Computed values

PBEsol gives Al1 In1 P2 (P-4m2) (+3% equibiaxial strain in (100), other strain components zero) (remark: doubtful) a mean electronic relative permittivity of 10.00 and a long-wavelength refractive index (mean over directions) of 3.162. As measured, Al1 In1 P2 (alloy, F-43m) has a refractive index of 2.9251 (film, at 1735.21 nm, spectroscopic ellipsometry at 1.735 µm).

HSE06 gives cubic Na3Sb (under biaxial strain of +0.75% in the (001) plane) a calculated smallest direct gap of 1.098 eV. As measured, unstrained Na3Sb (α, P63/mmc) has a band gap of 1.1 eV.

PBEsol predicts that Ga1 Li1 Pt1 Zr1 (F-43m) (+4.5% equibiaxial strain in (001), other strain components zero) has a static dielectric constant of 29.7.

SCAN+rVV10 gives Al1 Ca4 Zn1 (P4/mmm) a density of states within about 0.2 eV of the Fermi level of 0.743 states/eV per atom.

DD-r²SCANH predicts that CdZnSeTe (I212121) (at 6 GPa) has a calculated smallest direct gap of 2.129 eV.

r²SCAN+D3(BJ) predicts that Ca2 O3 V1 (Immm) has a largest spin moment on one atom of 2.320 μB.

r²SCAN gives C1 S1 Y2 (R3m) a lattice constant a of 3.681 Å, a lattice constant c of 19.60 Å, a density of 4.807 g/cm³, a mean distance to the nearest neighbour of 2.597 Å, a shortest distance from S to its first shell of neighbours of 2.839 Å and a longest distance from S to its first shell of neighbours of 2.878 Å.

PBEsol gives Lu3 Sc1 Zr2 (P-62m) (remark: without LO-TO splitting) a highest zone-center phonon of 173 cm⁻¹.

r²SCAN gives Mo2 Nb3 Rh1 (P4/mmm) a resistivity from phonons at 300 K (in the basal plane) of 20.87 μΩ cm, a resistivity from phonons at 300 K (along c) of 28.45 μΩ cm, an electron-phonon coupling constant λ of 0.459 and an electrons' mean free path at 300 K of 8.691 nm.

PBEsol gives Pt2 Rh1 (P-3m1) a resistivity from phonons at 300 K (in the basal plane) of 8.757 μΩ cm, a resistivity from phonons at 300 K (along c) of 9.638 μΩ cm, an electron-phonon coupling constant λ of 0.550 and an electrons' mean free path at 300 K of 4.688 nm.

N12 predicts that In3 Zn2 (P-3m1) has a density of states within about 0.2 eV of the Fermi level of 0.417 states/eV per atom.

r²SCAN predicts that Pb3 Se5 Sn2 (Immm) (in the Pb3Sn2S5 lattice) has a mean distance to the nearest neighbour of 2.928 Å and a mean distance from the Se site to its 6 nearest neighbours of 2.957 Å.

LDA gives Al1 As4 Ga2 In1 (P-4m2) a calculated band gap of 0.43 eV.

PBEsol gives Al2 Cu2 Pd2 Ta1 Ti1 (P-4m2) a density of states within about 0.2 eV of the Fermi level of 0.294 states/eV per atom.

SevenNet-l3i5+D3(BJ) (machine-learned potential) predicts that Hf1 Li1 N1 O1 (Pmmn) (remark: doubtful: the cell is unstable against strain in DFT) has a shear modulus (Hill average) of 66.16 GPa, a Young's modulus (Hill average) of 170.0 GPa, a Poisson's ratio (Hill average) of 0.285, a longitudinal speed of sound in a polycrystal of 5.079 km/s, a transverse speed of sound in a polycrystal of 2.786 km/s and an elastic Debye temperature of 422.4 K.

r²SCAN predicts that Zn2Ge2P2SbAs (P1) has a volume of 22.5 Å³ per atom.

r²SCAN+rVV10 gives Hg1 Mg1 Te2 (P3m1) a hole mass (harmonic mean over directions) of 0.149 m_e.

HSE06 gives Sc4NS3 (Cmmm) (on the lattice of Sc4BS3) a density of states within about 0.2 eV of the Fermi level of 0.327 states/eV per atom.

HSE06+D3 predicts that CO2 (Pa-3) (at 2 GPa) has a lattice constant a of 5.377 Å, a density of 1.880 g/cm³, a mean distance to the nearest neighbour of 1.160 Å, a shortest distance from C to its first shell of neighbours of 1.160 Å and a longest distance from C to its first shell of neighbours of 1.160 Å. In experiments on CO2 (Pa-3) at ambient pressure, a = 5.62 Å. In experiments on CO2 (solid, Pa-3) at ambient pressure, the density is 1.6 g/cm³.

LDA+U gives ScMn2Si2 (I4/mmm) a volume of 13.8 Å³ per atom.

HSE06 gives Ag1 Mg1 Si2 Sr1 (I-4m2) a lowest optical phonon at the zone centre (negative if imaginary) of 100.1 cm⁻¹.

rev-vdW-DF2 predicts that HfZrS4 (C2/m) (-3% uniaxial strain along [010]) has a calculated smallest direct gap of 0.623 eV.

PBEsol gives Bi3 O2 Sb1 Se4 (Cm) a lowest optical phonon at the zone centre (negative if imaginary) of 39.58 cm⁻¹.

HSE06 gives Pb3 S2 Se3 Sn2 (R3m) (under biaxial strain of -0.5% in the (11-20) plane) a volume of 27.4 Å³ per atom.

LDA gives B2 NiAl (Pm-3m) (+1.5% shear strain between [110] and [001]) (remark: without LO-TO splitting) a highest zone-center phonon of 323 cm⁻¹.

r²SCAN gives Ag1 Cu1 Ge1 Te4 Zn1 (I-4) (under biaxial strain of -0.75% in the (001) plane) a volume of 28.7 Å³ per atom.

PBEsol predicts that Al8 As1 P7 (R3m) has an elastic constant C13 of 45.92 GPa, an elastic constant C33 of 162.9 GPa, an elastic constant C44 of 39.55 GPa, a Poisson's ratio (Hill average) of 0.275, a Vickers hardness (empirical estimate) of 6.777 GPa and a longitudinal speed of sound in a polycrystal of 7.551 km/s.

r²SCAN gives S4 Se1 Zn5 (Imm2) a lowest optical phonon at the zone centre (negative if imaginary) of 62.30 cm⁻¹, a mean lattice thermal conductivity at 300 K of 19.53 W/(m K) and a mean lattice thermal conductivity at 300 K with a single isotope of each element of 20.63 W/(m K).

HSE06 gives Cr1 Pd2 Zn1 (Fmmm) a formation energy of -0.50 eV per atom.

DD-r²SCANH gives Ba1 Rb2 Sb2 Sr1 (P-4m2) a calculated band gap of 2.00 eV.

GW (G0W0 from r²SCAN) predicts that Al1 B1 P2 (Pmn21) has a calculated smallest direct gap of 1.541 eV.

r²SCAN predicts that Cr1 Mo3 Nb2 (R-3m) has a density of 8.940 g/cm³, a mean distance to the nearest neighbour of 2.697 Å, a lattice constant a of 5.229 Å, a lattice constant c of 12.37 Å, a mean distance from Cr to its 6 nearest neighbours of 2.555 Å and a mean distance from Mo to its 6 nearest neighbours of 2.595 Å.